DFT results

Al2Ca3N4 (space group C2/c) was studied in r2SCAN, where its cell volume per atom equals 13 Å3/atom. In the lab, it shows a volume of 13.42 Å³/atom (293 K, diffraction).
Within r2SCAN, the (100) surface plane of lautite (CuAsS) (space group Pnma) is found to have an E_ads(O) from r2SCAN of 1.598 eV, a *OOH adsorption energy ΔE from r2SCAN of 4.18 eV and an E_ads(O) − E_ads(OOH) (r²SCAN) of -2.58 eV.
AlAuTi2 (space group P4/mmm) was studied in r2SCAN (remark: the magnetic order is undecided), where its total magnetic moment per atom equals 0.5 μB per atom.
Within r2SCAN, half-Heusler SnPdZr is found to have a theoretical density of 8.17 g/cm^3, a decomposition energy ΔE_d (compound minus competing phases) of -165 meV atom⁻¹ and a cohesive energy E_c of 5.19 eV/atom. As measured, it has a density of 8.32 g/cm³ (AgAsMg type, powder, X-ray density).
double perovskite CaBa2TeO6 was studied in HSE06, where its theoretical direct gap E_g^dir equals 5.22 eV.
Within r2SCAN, Ga3O7As (space group R3m) is found to have a theoretical direct gap E_g^dir of 3.53 eV.
Within a hybrid's calculation of manganese's light (HSE06 ΔSCF on r2SCAN+U's structure, scaled to measurement), Mg4TeSe3 (space group R3m) is found to have an E_em(Mn²⁺) of 2.222 eV.
beta-Ta3Ge was studied in LDA, where its total magnetic moment per atom equals 0.0 μB per atom.
Within r2SCAN+rVV10, ThGeS (space group I4/mmm) is found to have a cell volume per atom of 22 Å3/atom. Experimentally, it has a volume of 22.18 Å³/atom (diffraction).
Within r2SCAN+rVV10, Al4Na3KTe6 (10-1) (space group C2/m) is found to have an ionisation energy of 4.5 eV.
Oxygen at an interstitial site in Ni3Si4 (space group R-3m) was studied in r2SCAN (remark: with the framework broken), where its binding energy for single-O insertion equals 1.52 eV.
AgLaF4 (space group P3) was studied in r2SCAN, where its cell volume per atom equals 15 Å3/atom.
Within band alignment in G0W0 (on r2SCAN's bands), Be2MgTe3 (101) (space group Cc) (atoms: as cut) is found to have an ionization energy (G0W0) of 6.07 eV and an E_vac − E_CBM (G_0W_0) of 2.73 eV.
Within r2SCAN+rVV10, HgCu2SiSe3S (space group Pmn21) is found to have an incompressibility of 72 GPa.
AlCo2Fe2 (space group I4/mmm) was studied in r2SCAN (remark: 58% if the elements aren't told apart), where its area fraction of the dominant facet family in the Wulff shape equals 29 %.
FeTb2C4 (space group Ibam) was studied in r2SCAN (remark: 4f moments left out), where its site magnetic moment (max.) equals 0.60 Bohr magnetons, its magnetisation μ_0M equals 0.00 T, its magnitude of the spin polarisation P at the Fermi energy equals 0.00 % and its min(E_non-FM) − E_FM equals -147 meV per magnetic atom.
Cd3HgSe4 (100) (space group P-43m) was studied in band alignment in G0W0 (on r2SCAN's bands), where its E_vac − E_VBM (G0W0, lowest-energy surface) equals 6.36 eV and its E_vac − E_CBM (G_0W_0) equals 5.23 eV.
SnMnTeO6 (space group P321) was studied in HSE06, where its theoretical E_g equals 2.4 eV.
V2Zn4O9 (space group P21) was studied in r2SCAN+U, where its theoretical density equals 4.67 g/cm^3 and its decomposition energy ΔE_d (compound minus competing phases) equals 8 meV atom⁻¹.
BaSeF (space group Cmce) was studied in HSEsol, where its theoretical E_g equals 1.9 eV.
Within HSE06+D3, KNbSBr4 (space group C2) is found to have a theoretical E_g of 2.5 eV.
Within r2SCAN, Ag5Pt4 (space group I4/mmm) is found to have an incompressibility of 159 GPa.
PuInBi2 (space group P4/mmm) was studied in r2SCAN, where its site magnetic moment (max.) equals 5.36 Bohr magnetons, its magnetisation μ_0M equals 0.00 T, its magnitude of the spin polarisation P at the Fermi energy equals 0.00 % and its min(E_non-FM) − E_FM equals -79 meV per magnetic atom.
Rh23Nb8Li (space group P4/mmm) was studied in r2SCAN, where its total magnetic moment per atom equals 0.0 μB per atom.